Simulation summary

When orthorhombic Cd₂HgMgTe₄ (space group Pmm2) is calculated with DFT-PBEsol, the incompressibility is 40 GPa.
When tetragonal Ca₂YZn₃ (space group P4/mmm) is calculated with PET-MAD-S 1.6 (machine-learned potential), the polycrystalline shear modulus in the Voigt-Reuss-Hill approximation is 28.73 GPa, the modulus of elasticity (Hill average) is 70.65 GPa, the elastic stiffness constant C11 is 73.93 GPa, the elastic stiffness constant C12 is 29.78 GPa, the elastic stiffness constant C13 is 28.03 GPa and the elastic stiffness constant C33 is 72.40 GPa.
We ran PBEsol+DMFT on hexagonal Ta₂RhAl₃ (space group P6₃/mmc) and found that its largest persistent d-electron local moment in the paramagnet is 0.061 μB, its largest equal-time local magnetic moment of any d shell is 1.160 μB and its quasiparticle mass renormalisation is 1.026.
We ran DFT (LDA) on tetragonal CuIn₂AsSe₂ (space group I4̄m2) and found that its volume is 24.8 Å³ per atom.
We ran DFT (LDA) on cubic PtSTe (space group F4̄3m) (remark: doubtful: it includes the strain energy of another functional's geometry) and found that its E_f is -0.40 eV/atom.
When Cu2Bi2O2SSe (space group P4mm) is calculated with MACE-MPA-0+D3(BJ) (machine-learned potential), the softest optical mode frequency at q = 0 (negative if unstable) is 54.28 cm⁻¹.
When rhombohedral Sr₄Te₃ (space group R3̄m) (under 0.5 GPa) is calculated with DFT-HSE06, the calculated E_g is 0.00 eV.
When orthorhombic TaW₄Ti (space group Cmm2) is calculated with MACE-MPA-0 (machine-learned potential), the polycrystalline shear modulus in the Voigt-Reuss-Hill approximation is 89.16 GPa, the modulus of elasticity (Hill average) is 236.5 GPa, the Poisson's ratio ν_H in the Hill approximation is 0.326, the v_L (polycrystal) is 4.624 km s⁻¹, the speed of sound (shear waves, polycrystal) is 2.349 km s⁻¹ and the elastic Debye temperature θ_D is 307.8 K.
We ran DFT (LDA) on HfZrZnIn (space group P4mm) (on the lattice of HfTiZnIn) and found that its DOS within ~0.2 eV of E_F is 0.683 states/eV per atom and its average v_F is 3.556 10⁵ m/s.
We ran DFT-HSE06 on Rb2AuH (space group R-3m) and found that its E_f is -0.16 eV/atom.
In the lab, AgAl (R-3m) shows a volume of 17.18 Å³/atom (diffraction). We ran BEEF-vdW on AgAl (space group Cmme) and found that its volume is 17.3 Å³ per atom.
We ran DFT-PBEsol on tetragonal TiPt₂Ag (space group I4/mmm) (remark: without LO-TO splitting) and found that its highest phonon wavenumber at q = 0 (without LO–TO splitting) is 230 cm⁻¹.
When rhombohedral Mg₂Zn₅Te₇ (space group R3m) is calculated with PET-OMat-S (machine-learned potential), the polycrystalline shear modulus in the Voigt-Reuss-Hill approximation is 16.83 GPa, the modulus of elasticity (Hill average) is 44.23 GPa, the elastic stiffness constant C11 is 64.04 GPa, the elastic stiffness constant C12 is 31.43 GPa, the elastic stiffness constant C13 is 22.11 GPa and the elastic stiffness constant C33 is 78.35 GPa.
We ran DFT-r2SCAN on orthorhombic Ba₂Sr₃Pd (space group Immm) and found that its E_f is -0.23 eV/atom.
Experiment gives unstrained LiO (P63/mmc) a volume of 8.37 Å³/atom (diffraction). When hexagonal lithium peroxide (uniaxially strained by -0.5% along [112̄0]) is calculated with PET-OMAD-S+D3(BJ) (machine-learned potential), the volume is 7.6 Å³ per atom.
When Mg4ZnCdAs4 (space group Cm) is calculated with rev-vdW-DF2 (remark: doubtful: it includes the strain energy of another functional's geometry), the E_f is -0.33 eV/atom.